Simulation summary

Task: estimate the PBEsol+D3 result for B1 NaH.
Answer: atomic volume 13 Å³ per atom
When NaH (Fm-3m) is measured, the volume is 14.53 Å³/atom (diffraction).

Task: estimate the PBE+D3(BJ) result for the (100) surface plane of Ag$_2$Na$_2$OTe (Cmm2) (16.3 Å film).
Answer: IP 4.2 eV

Task: estimate the DFT (PBEsol) result for Ca$_2$PbTiO$_6$ (I4/m).
Answer: atomic volume 12 Å³ per atom

Q: What does DFT (PBE) give for the (11$\bar{2}$0) surface plane of AuAg$_6$ (R$\bar{3}$) (11.4 Å film)?
A: The workfunction is 4.2 eV.

Q: What does MACE-MPA-0 (machine-learned potential) give for the (100) surface plane of ZrTiO$_4$ (Pmn2$_1$) (3.9 Å film)?
A: The surface energy is 0.4 J m-2.

Q: What does DFT (PBEsol) give for the (100) surface plane of PdSeS (Pca2$_1$) (8.5 Å film)?
A: The EA is 5.1 eV.

Q: What does DFT (PBEsol) give for the (111) surface of C (Fd-3m) (10.3 Å film, hydrogen-capped)?
A: The theoretical E$_{gap}$ is 2.8 eV.
Experimentally, bulk C (diamond, Fd-3m) has a band gap of 5.47 eV.

Task: estimate the PBE+D3(BJ) result for a sheet of WS2 (P63/mmc) (3 layers).
Answer: IP 5.1 eV
In the lab, WS2 (R3m) shows an ionisation energy of 5.74 eV (film, 1 layer).

Q: What does DFT (PBEsol) give for the (100) surface plane of Co$_2$ZrSi$_2$ (I4/mmm) (7.4 Å film)?
A: The density of states N(E) averaged over approximately E$_F$ ± 0.2 eV is 0.992 states/eV per atom.

Q: What does LDA (VWN) give for the (001) surface plane of Ti$_2$Ag (I4/mmm) (11.8 Å film)?
A: The density of states N(E) averaged over approximately E$_F$ ± 0.2 eV is 1.586 states/eV per atom.

Task: estimate the PW91 result for Cl$_{\mathrm{C}}$ in HfTaC$_2$ (R$\bar{3}$m) (7.14% Cl).
Answer: density of states N(E) averaged over approximately E$_F$ ± 0.4 eV 0.242 states/eV per atom

Task: estimate the DFT (PBEsol) result for the (10-10) surface of Fe2Ni (P-3m1) (7.0 Å film).
Answer: density of states N(E) averaged over approximately E$_F$ ± 0.2 eV 0.944 states/eV per atom, spin polarisation in the vicinity of the Fermi level -45.97 % and maximum local spin moment 2.802 μB

Q: What does DFT (PBE) give for HfSnO$_4$ (Cmmm) (remark: doubtful: it includes the strain energy of another functional's geometry)?
A: The E$_f$ is -2.5 eV atom⁻¹.

Q: What does PBE+D3(BJ) give for a 2D form of 3R-NbSe$_2$ (1 layer)?
A: The density of states N(E) averaged over approximately E$_F$ ± 0.2 eV is 0.889 states/eV per atom.

Q: What does non-SCC DFTB+LJ (tight binding) give for a sheet of BN (Fmm2) (4 layers)?
A: The conduction-band effective mass is 0.52 mₑ.

Task: estimate the DFT (PBEsol) result for PdPt$_2$Co$_3$O$_6$ (C2/m).
Answer: density of states N(E) averaged over approximately E$_F$ ± 0.4 eV 0.290 states/eV per atom